Computed values

- Ti₃GeC₂ (P6₃/mmc, hexagonal): BEEF-vdW (remark: without LO-TO splitting) top optical phonon 655 cm-1; vs observed: highest zone-centre phonon 664 cm⁻¹ (highest Raman-active mode, A1g, Raman spectroscopy)
- zinc monoxide (ZnO): r2SCANh Debye temperature 409 K; vs observed: Debye temperature 416 K (wurtzite, calorimetric, low-temperature limit)
- TiBr2 (P-3m1): HSE06+D3 energy of formation -1.4 eV/atom; vs observed: formation enthalpy -398 kJ/mol, or -1.37 eV/atom (CdI2 type)
- C15 YFe2 (Fd-3m): MACE-MPA-0 (a learned potential that was trained on PBE), at its own relaxed structure and not DFT's energy of formation -0.1 eV/atom
- SmScO3 (Pnma): MS2 lattice constant a 5.749 Å, lattice constant b 7.966 Å, lattice constant c 5.498 Å; vs observed: a = 5.759, b = 7.963, c = 5.528 Å (orthorhombic perovskite, Pnma setting, powder X-ray diffraction, on the paper's own axes)
- karrooite (magnesium dititanate): vdW-DF3-opt2 energy of formation -3.2 eV/atom; vs observed: formation enthalpy -2509 kJ/mol (298 K, NIST-JANAF thermochemical tables)
- Pt₂B (P6₃/mmc, hexagonal): HSEsol net moment 0.0 μB/atom
- BaFeSi₄O₁₀ (P4/ncc, tetragonal): BLYP volume 15 Å³/atom; vs observed: volume 14.19 Å³/atom (diffraction)